Simulation summary

According to SevenNet-l3i5 (machine-learned potential), a neutral Y-on-Sc antisite (site 2 of 3) in YSc3In3N7 in Cm (42-atom cell, from the pure elements) has a formation energy E_f of 0.39 eV.
According to GAM, Al_Ga in tetragonal ScZn2Ga2 in I4/mmm (1 in every 10 substituted) (remark: doubtful: it includes the strain energy of another functional's geometry) has a ΔE_sub of 0.45 eV.
According to hybrid DFT (HSE06), tetragonal Sr2AlBiO6 in I4/m has a calculated minimum vertical band gap of 2.486 eV.
At the DFT (PBEsol) level, Pt_Pd (site 1 of 2) in orthorhombic Pd2In in Pnma (1 in every 16 substituted) shows an electronic DOS in a window of about ±0.4 eV centered on the Fermi energy of 0.391 states/eV per atom.
At the DFT-LDA level, Ru_Co (next to 2 Co and 10 Cu) in orthorhombic Co2PtCu5 in Cmmm (1 in every 8 substituted) (remark: doubtful) shows a total spin magnetic moment of the cell of 12.77 μ_B.
According to DFT-LDA, a neutral Ga interstitial in defect stannite ZnGa2Se4 in I-42m (35-atom cell) has a calculated width of the largest electronic gap close to EF of 0.589 eV and a calculated energy of the lowest unoccupied state relative to the highest occupied state of 0.000 eV. As measured, undoped ZnGa2Se4 (defective stannite, I-42m) has a band gap of 2.44 eV (single crystal, 0 K, temperature-dependent optical absorption).
According to hybrid DFT (HSE06), a 2D sheet of scandium oxyiodide has a calculated width of the largest electronic gap close to EF of 3.121 eV and a calculated energy of the lowest unoccupied state relative to the highest occupied state of 3.121 eV.
According to r2SCAN+rVV10, Mg substituting for Ca in SrCaAuN in P21/m (1 in 8) has a ΔE_sub of 0.55 eV.
According to hybrid DFT (HSE06), rhombohedral Rh3Cu(11-20) in R-3m (film 6.7 angstroms in thickness) has an electronic DOS in a window of about ±0.2 eV centered on the Fermi energy of 0.774 states/eV per atom.
At the hybrid DFT (HSE06) level, orthorhombic AlSiP3 in Pnma shows an a-axis lattice constant of 5.865 Å, a lattice parameter b of 9.855 Å, a c-axis lattice parameter of 6.100 Å, a mass per unit volume of 2.788 g/cm3, a mean nearest-neighbour distance of 2.253 Å and a minimum interatomic distance of 2.172 Å. As measured, it has a = 5.861, b = 9.872, c = 6.088 Å (diffraction, on the paper's own axes).
At the r2SCAN+D3(BJ) level, InAl3Ga2Te3Se3 in Cm shows a mass per unit volume of 4.545 g/cm3, a mean nearest-neighbour distance of 2.515 Å, an a-axis lattice constant of 17.29 Å, a lattice parameter b of 3.975 Å, a c-axis lattice parameter of 10.54 Å and a β (conventional cell) of 105.5 deg.
At the DFT-LDA level, Ag2SnSbTe4 in P2/m shows an electronic DOS in a window of about ±0.4 eV centered on the Fermi energy of 0.333 states/eV per atom.
According to r2SCAN+rVV10, neutral v_C (site 3 of 5) in rhombohedral V2WTa2C5 in R3m (periodic cell with 40 atoms) (remark: doubtful: the cells may differ in a second way, such as a distortion that only some of them made, so their differences needn't come from the stated change) has an electronic DOS in a window of about ±0.4 eV centered on the Fermi energy of 0.439 states/eV per atom.
At the vdW-DF2 level, orthorhombic ScTi2N2 in Immm (remark: doubtful: it includes the strain energy of another functional's geometry) shows a heat of formation of -1.48 eV/atom.
At the DFT (r2SCAN) level, tetragonal Hf3Ag2 in I4/mmm shows an electronic DOS in a window of about ±0.4 eV centered on the Fermi energy of 0.833 states/eV per atom.
According to r2SCAN+D3(BJ), monoclinic ordered Zr0.25Ti0.75Se3 in Cm has a heat of formation of -1.03 eV/atom.
At the DFT (r2SCAN) level, the (110) surface of Ta2WMo in P4/mmm (6.8 Å film) shows a vacuum work function of 4.80 eV.
According to PET-OMat-S (machine-learned potential), Ca2Mn3FeC4 in C2 has a K0 of 178 GPa.
At the DFT (PBEsol) level, tetragonal MnPd4(110) in I4/m (film 4.3 angstroms in thickness) (remark: not the ground state) shows an electronic DOS in a window of about ±0.2 eV centered on the Fermi energy of 1.308 states/eV per atom, a spin polarization P close to the Fermi level of 25.56 % and a largest local magnetic moment (spin contribution) of 3.983 μ_B.
At the DFT (PBEsol) level, the (010) surface of MgCdHgS3 in Imm2 (4.1 Å film) shows a valence band maximum below the vacuum level of 5.91 eV.
At the MACE-MPA-0 (machine-learned potential) level, tetragonal Ta4Rh5In(110) in P4/mmm (film 8.1 angstroms in thickness) shows a surface formation energy of 2.07 J m⁻².
At the DFT-LDA level, a (001) film of CaGaAl2 (about 11 Å thick (on the ordered crystal's own axes), with Mg for the outermost Al) (remark: doubtful) shows an electronic DOS in a window of about ±0.2 eV centered on the Fermi energy of 0.359 states/eV per atom.
According to hybrid DFT (HSE06), orthorhombic CaIrIn4(001) in Pmma (film 7.4 angstroms in thickness) has a calculated E_gap of 0.00 eV.
According to evGW0@PBEsol, monoclinic Bi2S3O12 in C2/c has a calculated width of the largest electronic gap close to EF of 6.968 eV and a calculated energy of the lowest unoccupied state relative to the highest occupied state of 6.968 eV.
At the DFT (PBEsol) level, cubic Ca3FeO4 in Pm-3m shows a magnetic moment per atom of 0.50 μB/atom.
According to hybrid DFT (HSE06), Ca_Ga in tetragonal Ga2S2Te in I41md (doped with 6.25% calcium) has a total spin magnetic moment of the cell of 1 μ_B and a largest local magnetic moment (spin contribution) of 0.561 μ_B.
At the DFT (PBEsol) level, rhombohedral BaSr2Cu in R-3m shows a lowest optical phonon frequency at Γ (imaginary shown as negative) of 25.83 cm-1.
At the PET-OMat-S (machine-learned potential) level, neutral V_Pt (next to 12 Pt) in tetragonal CoPt4 in I4/mmm (25-atom simulation cell, Co-rich chemical potentials) shows a formation energy E_f of 0.78 eV.
At the HSEsol level, tetragonal Pt2Ni(001) in I4/mmm (film 22.0 angstroms in thickness) (remark: doubtful: it includes the strain energy of another functional's geometry) shows a surface formation energy of 2.05 J m⁻².
According to HSE06+D3, a 2D sheet of monoclinic digallium pentatelluride in C2/m (number of layers: 1) has a calculated minimum vertical band gap of 1.650 eV. In the lab, Ga2Te5 (I4/m) shows a smallest direct gap of 1.36 eV (film, optical absorption corrected for scattering).
According to DFT (PBEsol), Zr2PdGa in P4/mmm has an electronic DOS in a window of about ±0.4 eV centered on the Fermi energy of 0.741 states/eV per atom, an isotropic shear modulus μ (Hill approximation) of 49.93 GPa, a VRH-averaged elastic modulus E of 133.0 GPa, a c11 of 168.4 GPa, a c12 of 94.29 GPa and a c13 of 118.1 GPa.
According to hybrid DFT (HSE06), the (010) surface of Sr2Ag in C2/m (8.6 Å film) has an electronic DOS in a window of about ±0.2 eV centered on the Fermi energy of 0.699 states/eV per atom.